DFT results

RPBE run on filled skutterudite LaOs₄Sb₁₂ finished: lattice constant a = 9.485 Å [experiment: a = 9.309 Å (filled skutterudite, powder X-ray diffraction)]
HSEsol run on alpha-AgGaO₂ (R3̄m) finished: bulk modulus = 171 GPa [experiment: bulk modulus 172 GPa (delafossite, powder, high-pressure X-ray diffraction)]